YCuOSe (P4/nmm): theory against experiment

Band gap: measured: 2.58 eV (optical gap, polycrystal, bulk) | calculated: HSE06 2.43 eV; r2SCAN 1.77 eV; PBE0 3.08 eV; HSE06+D3 2.66 eV; LDA 1.42 eV; r2SCAN+rVV10 1.80 eV; PBEsol 1.32 eV; r2SCAN+D3(BJ)-ATM 1.83 eV; DD-PBE0 2.32 eV; mBEEF 1.83 eV; HSEsol 2.46 eV; GW (G0W0@HSE06) 2.39 eV; DD-RSH-CAM 2.99 eV; PBE 1.20 eV
Lattice constant c: measured: 8.743 Å | calculated: r2SCAN 8.739 Å; PBEsol 8.586 Å; HSE06 8.782 Å
Lattice constant a: measured: 3.879 Å (tetragonal layered LaCuOS-type, powder XRD); 3.881 Å | calculated: HSE06 3.875 Å; PBEsol 3.844 Å; r2SCAN 3.871 Å